optPBE-vdW predicts that antiperovskite Ca3SnO (+2.25% biaxial strain parallel to (110)) has a calculated band gap of 0.0 eV. PET-MAD-S 1.6 (machine-learned potential) gives SrCa2SSe2 (Immm, No. 71) (-3.6% biaxial strain parallel to (001)) a volume of 25 Å³/atom. HSE predicts that AgCuSn (Pmc21, No. 26) has a calculated band gap of 0.0 eV. GGA-PBEsol gives Li2SnO3 (Cmc21, No. 36) a lowest optical phonon at the zone centre (negative if imaginary) of 96.93 cm⁻¹, a mean electronic relative permittivity of 3.608, a mean lattice thermal conductivity at 300 K of 6.393 W/(m K), a mean lattice thermal conductivity at 300 K with a single isotope of each element of 6.497 W/(m K) and a long-wavelength refractive index (mean over directions) of 1.899. DFT-LDA predicts that MgCu4Sn-type MgYNi4 has a volume of 13 Å³/atom. PET-MAD-S 1.6 (machine-learned potential) predicts that Ga2Se3 (Cm, No. 8) has a highest zone-centre vibration of the computed cell of 297.7 cm⁻¹. MEAM (force field) gives FePd (I41/amd, No. 141) (-0.5% biaxial strain parallel to (001)) a volume of 14 Å³/atom. vdW-DF3-opt2 gives NaF (I4/mmm, No. 139) a volume of 16 Å³/atom. Experiment gives NaF (Fm-3m) a volume of 12.44 Å³/atom (303 K, diffraction).